Calculated properties

Q: What does GGA-PBE give for rutile niobium dioxide?
A: The density of states within about 0.2 eV of the Fermi level is 0.519 states/eV per atom.

Task: estimate the MACE-MPA-0 (machine-learned potential) result for rhombohedral Li2NbBiO6 (lithium niobium bismuth oxide) (space group R3, no. 146) (+3.6% biaxial strain in the (0001) plane).
Answer: energy relative to the unstrained cell 21.03 meV/atom and mean in-plane stress, positive in tension 7.155 GPa

Q: What does GGA-PBEsol give for tetragonal Sr5Si3 (strontium silicide) (space group I4/mcm, no. 140) (+0.5% biaxial strain in the (001) plane)?
A: The lattice constant a is 8.013 Å, the lattice constant c is 15.58 Å, the density is 3.468 g/cm³, the mean distance to the nearest neighbour is 3.063 Å, the shortest distance from Si to its first shell of neighbours is 2.443 Å and the longest distance from Si to its first shell of neighbours is 3.393 Å.
In the lab, unstrained Sr5Si3 (I4/mcm) shows a = 8.089, c = 15.733 Å (298 K, diffraction).

Q: What does LDA give for zinc blende gallium bismuthide (at 1 GPa)?
A: The volume is 30.6 Å³/atom.

Q: What does PW91 give for pyrochlore La2Ti2O7 (space group Fd-3m) (+3% biaxial strain in the (001) plane)?
A: The theoretical band gap is 2.60 eV.
In experiments on unstrained La2Ti2O7 (monoclinic perovskite, P21), the band gap is 3.8 eV.

Q: What does WC give for TiMo2NbSi4 (space group Pmm2) (remark: doubtful: it includes the strain energy of another functional's geometry)?
A: The formation energy is -0.38 eV/atom.

Q: What does PBE+D3(BJ) give for trigonal Ga2Ag2Se3Te (space group P3m1, no. 156)?
A: The density is 6.123 g/cm³, the mean distance to the nearest neighbour is 2.543 Å, the lattice constant a is 3.755 Å, the lattice constant c is 15.99 Å and the mean distance from the Ag site to its 4 nearest neighbours is 2.629 Å.

Task: estimate the PET-OMat-S (machine-learned potential) result for tetragonal PZT 50/50 (space group P4/mmm, no. 123).
Answer: elastic Debye temperature 448.6 K

Q: What does rigid-ion Morse (force field) give for Ca2TiSnO6 (space group P4/mmm) (remark: without LO-TO splitting)?
A: The highest zone-center phonon frequency is 836 cm-1.

Task: estimate the GGA-PBE result for LiAgF2 (space group R-3m).
Answer: static dielectric constant 8.5

Q: What does PET-OMat-S (machine-learned potential) give for hexagonal Sn3C2Ge (space group P6_3mc, no. 186)?
A: The formation energy is 0.72 eV/atom.

Task: estimate the rigid-ion Morse (force field) result for GeSiO4 (space group Cmmm).
Answer: shear modulus (Hill average) 150.4 GPa, Young's modulus (Hill average) 385.7 GPa, Poisson's ratio (Hill average) 0.282, longitudinal speed of sound in a polycrystal 9.816 km/s, transverse speed of sound in a polycrystal 5.409 km/s and elastic Debye temperature 867.1 K